Simulation summary

Compound  Space group  Case  Theory  Remark  Result  measured
monoclinic Bi<sub>4</sub>S<sub>3</sub>Te<sub>3</sub>  Cm, no. 8  2D sheet, number of layers: 2  optB86b-vdW  doubtful  VBM depth below vacuum 4.84 eV  -
beta-InSe  P63/mmc  neutral In-on-Se antisite, 32-atom cell  PBE+D3(BJ)  doubtful  theoretical max. energy gap near E<sub>F</sub> 0.273 eV  undoped InSe (P63/mmc): band gap = 1.27 eV (300 K, optical absorption)
orthorhombic CrB  Cmcm, no. 63  (001) facet, 8.7-Å-thick slab  PBEsol  doubtful  specific surface energy 4.39 J/m²  -
ordoñezite (ZnSb<sub>2</sub>O<sub>6</sub>)  -  (001) facet, 4.7-Å-thick slab  PBEsol  -  specific surface energy 2.21 J/m²  -